We ran DFT-r2SCAN on AlB2-type zirconium boride (at 7.5 GPa) and found that its V/N is 10.0 A^3/atom. When ZrB2 (P6/mmm) at ambient pressure is measured, the volume is 10.18 Å³/atom (diffraction).